Compound & Symmetry & Case & observed & Theory & Remark & Result \\
\hline
GeSi$_{2}$N$_{4}$ & Pm, No. 6 & +1.5% shear strain between [010] and [100] & - & HSE06@PBE & - & theoretical band gap 5.02 eV \\
Cu2ScAlO4 & C2/m & +0.5% uniaxial strain along [010] & - & r²SCAN & doubtful & hole mass (harmonic mean over directions) 4.954 m_e \\
CdZn$_{2}$Sn intermetallic & F$\bar{4}$3m, No. 216 & - & - & SCAN & doubtful & density of states within about 0.2 eV of the Fermi level 0.331 states/eV per atom \\
wurtzite AlSb & P63mc & -0.75% biaxial strain in the (10-10) plane & unstrained AlSb (F-43m): band gap 1.63 eV (300 K, bulk) & HSE06@PBE & - & theoretical band gap 1.51 eV \\
half-Heusler ScPdSb & F$\bar{4}$3m, No. 216 & - & - & r²SCAN & - & volume 21.3 Å³/atom \\
rock-salt CeSb & - & +1% biaxial strain in the (001) plane & unstrained CeSb (Fm-3m): ordered moment 2.06 μB (for Ce) & PBEsol & - & mean Fermi velocity 0.673 10⁵ m/s; largest spin moment on one atom 0.721 μB; energy relative to the unstrained cell 2.970 meV/atom; mean in-plane stress, positive in tension 1.586 GPa \\
Fe2PtCo & I4/mmm & - & - & PET-OMat-S (machine-learned potential) & - & volume 11.7 Å³/atom \\
In2SbAs & P-4m2 & - & - & SevenNet-l3i5 (machine-learned potential) & - & bulk modulus 41 GPa \\
ZrO2 & P42/nmc & -3% biaxial strain in the (100) plane & - & mBJ & - & mean electron mass 0.97 m_e \\
Sn$_{3}$SiO$_{8}$ & C2/m, No. 12 & -0.5% biaxial strain in the (001) plane & - & PBEsol & - & theoretical band gap 1.34 eV \\
GaAlN2 & R3m & - & - & PET-OMat-S (machine-learned potential) & without LO-TO splitting & top optical phonon 693 cm-1 \\
Hg$_{2}$SeTe & R3m, No. 160 & - & - & mBJ & - & theoretical band gap 0.00 eV \\
indium aluminum phosphide (In$_{2}$AlP$_{3}$) & I$\bar{4}$m2, No. 119 & - & - & PBE+D3(BJ) & - & bulk modulus 72 GPa \\
SiGe$_{3}$O$_{8}$ & C2, No. 5 & +2% uniaxial strain along [100] & - & r²SCAN & - & theoretical band gap 4.57 eV \\
TiO2 & Fd-3m & - & TiO2 (P42/mnm): volume 10.38 Å³/atom (diffraction) & PBE & - & volume 24.8 Å³/atom \\
Na$_{3}$PSe$_{4}$ & I$\bar{4}$3m, No. 217 & on the lattice of Na3SbSe4 & - & HSE06@PBE & - & theoretical band gap 2.25 eV \\